Calculated properties

Compound  Symmetry  Case  experimental value  Functional  Remark  Result
HfZr3O8  Amm2  -  -  DFT-PBEsol  -  average volume per atom 11 Å3/atom
CaF6Sr2  Immm  -  -  SevenNet-l3i5 (machine-learned potential)  -  average volume per atom 16 Å3/atom
ordered NiGe0.25Si0.75  R3  +1% biaxial strain in the (0001) plane, other dimensions held  -  DFT-PBE  -  average nearest-neighbor distance 2.396 Å; smallest first-neighbour distance of nickel 2.376 Å; maximum distance from Ni to its first-shell neighbors 2.908 Å
Li6MgO4  P6_3mc  -  -  rigid-ion Morse (force field)  -  average volume per atom 9 Å3/atom
3C-CSi  F-43m  -  formation enthalpy -65.3 kJ/mol (β, cubic, 298 K)  revPBE  doubtful: it includes the strain energy of another functional's geometry  formation energy per atom -0.3 eV atom⁻¹
TiNbCN  P-6m2  -  -  PET-MAD-S 1.6 (machine-learned potential)  without LO-TO splitting  highest Γ-point phonon frequency 635 cm-1
B1 MgO  -  -  volume 9.28 Å³/atom (77 K, diffraction)  PW91  -  average volume per atom 10 Å3/atom
ordered Mg0.4Cd0.2Zn0.4O  R3m  +1.5% uniaxial strain along [0001]  -  DFT-PBEsol  -  effective mass of electrons 0.19 m0